Within HISS, WTi3O8 (Pmm2) (remark: doubtful: the run may have ended in a false, metastable or unconverged electronic or spin state) is found to have a largest spin moment on one atom of 0.659 μB.
Sc substituting for Nb (4-fold site) in gamma-Nb4N3 (I4/mmm) (1 in 20) was studied in N12 (remark: doubtful: it includes the strain energy of another functional's geometry), where its substitution energy equals -0.56 eV.
Within HSE06, the ZnAlAsSe(11-20) surface (No. 160) (8.0 Å slab) is found to have a computed band gap of 2.66 eV.
RbHI2 (No. 140) was studied in PBEsol (remark: doubtful), where its electron effective mass equals 0.29 m_e.
A slab model of the (101) surface of Mg3Zr4 (film thickness ~9 Å, {771}-oriented with respect to the parent cubic axes, In in place of the outermost Mg) was studied in PBEsol, where its density of states within about 0.2 eV of the Fermi level equals 1.023 states/eV per atom.
Within r2SCAN+rVV10, Pt2Pd8Sn (No. 12) is found to have a computed band gap of 0.00 eV.
In substituting for W in NbWTe4 (P-3m1) (1 in 6) was studied in r2SCAN-L, where its density of states within about 0.4 eV of the Fermi level equals 0.670 states/eV per atom.
As measured, SrTiO3 (I4/mcm) has a volume of 11.84 Å³/atom (diffraction). tetragonal SrTiO3 (I4/mcm) was studied in rigid-ion Morse (force field) (remark: doubtful), where its volume equals 12.1 Å³/atom.
ZrCuGa (No. 62) was studied in PBEsol, where its lowest optical phonon at the zone centre (negative if imaginary) equals 78.08 cm⁻¹.
Within r2SCAN+SOC, Pt5GaBi (No. 123) is found to have a density of states within about 0.4 eV of the Fermi level of 0.395 states/eV per atom.
NaIBr3 (No. 2) was studied in PBEsol, where its lowest optical phonon at the zone centre (negative if imaginary) equals 31.38 cm⁻¹.
B_i⁰ in HfPt9Zn2 (No. 123) (24 atoms per supercell, pure elements as reference) was studied in MS-PBEl (remark: doubtful: it includes the strain energy of another functional's geometry), where its formation energy equals -0.26 eV.